DFT-r2SCAN run on TaVPt2 (C2/m) finished: crystal density = 17.03 g/cm³, average distance from each atom to its closest neighbor = 2.667 Å, a-axis length = 9.079 Å, b lattice parameter = 5.453 Å, c-axis length = 6.676 Å, lattice angle β of the conventional cell = 132.8 °
DFT-r2SCAN run on B2 Ir1 La2 N2 Rh1 (P-4m2, No. 115) finished: cell volume per atom = 14 Å³ per atom
DFT-r2SCAN run on Sr3In2As4 (C2/m) finished: a-axis length = 14.73 Å, b lattice parameter = 4.383 Å, c-axis length = 11.21 Å
r2SCAN+SOC run on rock-salt lead(II) selenide finished: cell volume per atom = 29 Å³ per atom; vs expt.: volume = 28.71 Å³/atom (diffraction)
DFT-r2SCAN run on fluorite-type PtSn2, (311) slab, 7.8 Å thick layer finished: electron work function = 4.6 eV
DFT-PBEsol run on ordered W0.5Mo0.5 (P4/nmm, No. 129), (100) slab, 11.1 Å thick layer (remark: doubtful) finished: N(E) within ~0.2 eV of EF = 0.750 states/eV per atom
DFT (LDA) run on Mo3 Nb2 Ta1 (Pmma, No. 51), (100) slab, 9.1 Å thick layer (remark: doubtful: it includes the strain energy of another functional's geometry) finished: surface energy γ = 3.0 J/m^2
DFT-r2SCAN run on Sn3Ge13 (Cm), Si substituting for Sn (site 3 of 3), 1 in 6 finished: calculated highest occupied to lowest unoccupied eigenvalue gap = 0.000 eV